First-principles data

Formula & Symmetry & Case & Theory & Volume [A^3/atom] & experimental value \\
\hline
2H delafossite silver aluminate & - & +1.5% uniaxial deformation along [1-100] & r2SCAN & 11.1 & unstrained AgAlO2 (P63/mmc): volume 11.09 Å³/atom (diffraction) \\
La$_4$Ti$_3$O$_{12}$ & #148 & - & r2SCAN & 12.3 & volume 12.33 Å³/atom (diffraction) \\
scheelite-type scandium vanadate & #88 & biaxial ε$_∥$ = -1.5%, (001) plane & r²SCAN+rVV10 & 10.2 & unstrained ScVO4 (I41/amd): volume 11.79 Å³/atom (296 K, diffraction) \\
HfO2 & Pca21 & -0.5% uniaxial strain along [100] & optPBE-vdW & 11.3 & unstrained HfO2 (P21/c): volume 11.53 Å³/atom (diffraction) \\
MoNb$_4$N$_5$ & #187 & - & LDA & 10.3 & - \\
Ba$_2$ZrTiO$_6$ & #225 & -1.5% uniaxial deformation along [111] & TM & 13.7 & - \\
CsGeSbI$_6$ & #149 & under an applied pressure of 1 GPa & PBE0 & 46.0 & - \\
MgY$_3$N & #221 & biaxial ε$_∥$ = +1.5%, (001) plane & optB86b-vdW & 23.1 & - \\